Simulation summary

According to GGA-PBE, Al2LaO6Y (space group Pmc21, No. 26) has a volumetric mass density of 5.78 g/cm3, a decomposition energy ΔE_d (compound minus competing phases) of 29 meV atom⁻¹ and a cohesive energy of 6.67 eV atom⁻¹.
At the GGA-PBE level, LiMgPtP (space group P63mc) shows a formation energy per atom of -0.65 eV atom⁻¹.
According to r²SCAN, FeNaS2 (space group I-42d, No. 122) has a maximum magnetic moment on an individual atom of 3.42 μ_B, a saturation magnetization of 0.00 T and an E(lowest non-FM order) − E(FM) of -503.2 meV per magnetic atom.
Measurements on AlKO2 (Pbca) find a volume of 14.35 Å³/atom (diffraction). At the r²SCAN level, AlKO2 (space group I-42d, No. 122) shows a volume of 14.3 Å³ per atom.
At the r²SCAN level, AcO6Ra2Ta (space group I4/m, No. 87) shows a volume of 17.4 Å³ per atom.
At the r²SCAN+rVV10 level, K3GdF6 (space group P21/m) (remark: the magnetic order is undecided) shows a maximum magnetic moment on an individual atom of 6.83 μ_B, a saturation magnetization of 0.52 T and an E(lowest non-FM order) − E(FM) of 0.0 meV per magnetic atom.
At the HSE06, on r²SCAN+rVV10's cells level, KS2Sc (space group R-3m, No. 166) shows a HSE06 band gap change under 1% in-plane tensile strain of 77 meV.
Experiment gives LaTl (Pm-3m) a volume of 30.49 Å³/atom (diffraction). According to r²SCAN, CsCl-type LaTl (space group Pm-3m) has a volume of 31.5 Å³ per atom.
According to r²SCAN+U, Co2O5Rb2 (space group Fdd2, No. 43) has a volumetric mass density of 3.82 g/cm3.
At the r²SCAN+rVV10 level, As2O11Si4 (space group P3m1, No. 156) shows a theoretical minimum direct band gap of 4.73 eV.
As measured, Sn3Zr5 (P63/mcm) has a formation enthalpy of -570 kJ/mol, or -0.738 eV per atom. At the r²SCAN level, Sn3Zr5 (space group P63/mcm, No. 193) shows a formation energy per atom of -0.63 eV atom⁻¹.
At the the Bethe-Salpeter equation (on r²SCAN's bands) level, B2F7Rb (space group C2, No. 5) shows a S_1 exciton binding energy (BSE) of 2.217 eV, an energy of the first bright exciton relative to the lowest singlet exciton of 209 meV, a total oscillator strength per unit volume of the lowest-energy bright exciton of 0.13 per nm³, a f_osc (first bright exciton, optimal polarization) of 0.4 per nm³ and a ΔE_ST of 141.0 meV.
According to r²SCAN, K3OsO5 (space group P3121) has a volumetric mass density of 4.00 g/cm3, a decomposition energy ΔE_d (compound minus competing phases) of 20 meV atom⁻¹ and a cohesive energy of 4.34 eV atom⁻¹.
According to r²SCAN, RbPd3Pb2 (space group P6/mmm) has a volume of 23.9 Å³ per atom.
At the r²SCAN level, Pt2Se3Tl (space group P-3m1, No. 164) shows a net magnetization of 0.00 μB/atom.
At the r²SCAN level, Cr2O4P2Th3 (space group I4/mmm, No. 139) shows a net magnetization of 0.00 μB/atom.